Compound; Space group; Case; Theory; Volume per atom [Å^3/atom]; measured
RhCuAl2; P4/mmm; -; PBEsol; 13.0; -
monoclinic ordered ScIn0.5Ga0.5O3; No. 8; +0.75% uniaxial strain along [010]; PBE; 12.6; -
B11 TiAg; P4/nmm; -; EAM (force field); 17.7; TiAg (P4/mmm): volume 17.17 Å³/atom (diffraction)
OsGe; P213; -0.8% biaxial strain in the (111) plane; PET-OMAD-S+D3(BJ) (machine-learned potential); 13.9; -
LiAlSbNbO6; Pm; -; PBEsol; 11.9; -
alpha-cristobalite-like CO2; -; at 4 GPa; PBEsol; 7.3; CO2 (Pa-3) at ambient pressure: volume 14.82 Å³/atom (150 K, diffraction)
tetragonal CuSe; No. 129; -; r2SCAN+D3(BJ); 18.7; CuSe (P63/mmc): volume 19.31 Å³/atom (diffraction)
orthorhombic ordered Ta0.75Nb0.25C; No. 65; -; PET-OMat-S (machine-learned potential); 11.3; -
NaInO2; R-3m; at 20 GPa; PBE; 11.0; -
tetragonal BaSrOTe; No. 123; -; PBE; 32.0; -
cubic LiZnN; No. 216; -; PW91; 10.0; volume 9.67 Å³/atom (diffraction)
tetragonal YPS4; No. 82; -; LDA; 21.1; YPS4 (I41/acd): volume 22.47 Å³/atom (diffraction)
monoclinic ZrSi2O6; No. 5; -; PET-OMAD-S (machine-learned potential); 15.7; -
rhombohedral ordered InSe0.5S0.5; No. 160; -; SevenNet-0+D3(BJ) (machine-learned potential); 27.7; -
monoclinic ordered Ge0.6Sn0.4Te; No. 12; -; PBEsol; 27.9; -
KBaNiO3; Cmce; -; PBE+U; 17.8; -